First-principles data

| compound | symmetry | case | method | volume [Å³ per atom] | experimental value |
|---|---|---|---|---|---|
| monoclinic Hf9N32Y20 | Cm | - | HSE06 | 14.2 | - |
| rhombohedral B10C10Li9 | R-3m | - | r2SCAN+D4 | 7.6 | - |
| ThPt3 | Cmcm | - | r2SCAN | 19.8 | - |
| tetragonal CsO2Sc | P4/nmm | - | r2SCAN | 19.4 | - |
| monoclinic IrNi3Pt2 | C2/m | - | r2SCAN | 13.2 | - |
| trigonal C6CaNaSiZn | P3m1 | - | r2SCAN | 13.8 | - |
| Er4Ir7Ge6 | Im-3m | - | r2SCAN | 16.9 | - |
| rhombohedral CaSb2U | R-3m | - | r2SCAN | 32.0 | - |
| Na7Be8MnSiO4(AsO4)7 | P1 | - | r2SCAN | 11.8 | - |
| CsScTe2 | C2/c | - | r2SCAN | 44.7 | - |
| triclinic MgO12W4 | P1 | - | r2SCAN+U | 12.2 | - |
| GaGe2Si15Te2 | P-3m1 | - | r2SCAN+D4 | 21.8 | - |
| tetragonal Pt8Ru | I4/mmm | - | r2SCAN | 15.3 | - |
| SnMoO4F2 | P21/m | - | r2SCAN+rVV10 | 12.2 | - |
| KCuS | Pnma | - | r2SCAN | 29.4 | - |
| rhombohedral Cs3Hf12N16 | R-3m | - | r2SCAN+rVV10 | 14.7 | - |
| La5RhSn4 | Cmcm | - | r2SCAN | 30.7 | - |
| tetragonal ordered KMg0.5Zn0.5As | P-4m2 | - | HSE06+D3 | 23.6 | - |
| monoclinic In2Ni3Si2 | P21/m | - | r2SCAN | 15.1 | - |
| Sc2AlSiSe4 | P-3m1 | - | HSE06 | 25.9 | - |
| monoclinic Na2O2Zn | P21/c | - | r2SCAN | 12.9 | - |
| CdIn2SnN4 | I-42m | - | HSE06+D3 | 15.1 | - |
| rhombohedral bismuth monotelluride | R-3m | - | r2SCAN | 35.9 | BiTe (P-3m1): volume = 33.94 Å³/atom (diffraction) |
| monoclinic Ag4N2O2S | Pc | treated as non-magnetic | r2SCANh | 15.0 | Ag4N2O2S (Pna21): volume = 14.97 Å³/atom (diffraction) |